DFT results

[r2SCAN+D3(BJ)] InAlSbAs (Pmm2): mean atomic volume = 28.2 Å³/atom
[MACE-MPA-0 (machine-learned potential)] Ag-Zn compound AgZn (#166): mean atomic volume = 16.4 Å³/atom; vs expt.: AgZn (Pm-3m): volume = 15.72 Å³/atom (diffraction)
[r2SCAN+rVV10] GeSe2 (P-3m1): mean atomic volume = 23.1 Å³/atom
[PBE+D3(BJ)] TaMoSSe3 (#156), (0001)-plane biaxial strain: -1%: mean atomic volume = 19.6 Å³/atom
[PBEsol] ruthenium niobium oxide RuNbO4 (#65): mean atomic volume = 11.0 Å³/atom
[PBEsol] ScBN2 (R3m), at 1.5 GPa: mean atomic volume = 9.7 Å³/atom
[SevenNet-0 (machine-learned potential)] AlNbO4 (aluminum niobate) (#14): mean atomic volume = 9.6 Å³/atom
[PBE] orthorhombic sodium hydroxide, 1.5 GPa: mean atomic volume = 10.5 Å³/atom; vs expt.: NaOH (P21/m) at ambient pressure: volume = 10.98 Å³/atom (diffraction)
[PET-OMAD-S (machine-learned potential)] V2O3 (vanadium sesquioxide) (#166), 4 GPa: mean atomic volume = 16.4 Å³/atom; vs expt.: V2O3 (R-3c) at ambient pressure: volume = 9.86 Å³/atom (diffraction)
[WC] willemite-II silicon nitride, 8 GPa: mean atomic volume = 9.4 Å³/atom; vs expt.: Si3N4 (P63/m) at ambient pressure: volume = 10.40 Å³/atom (295 K, diffraction)
[optB88-vdW] PbSnSSe (#160), (0001)-plane biaxial strain: -2%: mean atomic volume = 28.1 Å³/atom
[PET-OMat-S (machine-learned potential)] 4H-Ge (P63/mmc), +1.2% biaxial strain in the (0001) plane: mean atomic volume = 24.5 Å³/atom; vs expt.: unstrained Ge (Fd-3m): volume = 22.63 Å³/atom (298 K, diffraction)
[r²SCAN] Mo2Ga (P63/mmc): mean atomic volume = 15.2 Å³/atom
[PET-OMat-S (machine-learned potential)] Cu2CoSnS4 (copper cobalt tin sulfide) (#42), ε_[010] = +2%, uniaxial: mean atomic volume = 19.9 Å³/atom; vs expt.: unstrained Cu2CoSnS4 (I-42m): volume = 19.63 Å³/atom (diffraction)
[PBEsol] Co4NiSi10 (I4/mmm), -1% biaxial strain in the (110) plane: mean atomic volume = 12.5 Å³/atom
[PBEsol] NaMnO2 (P-1): mean atomic volume = 10.7 Å³/atom; vs expt.: NaMnO2 (C2/m): volume = 10.70 Å³/atom (diffraction)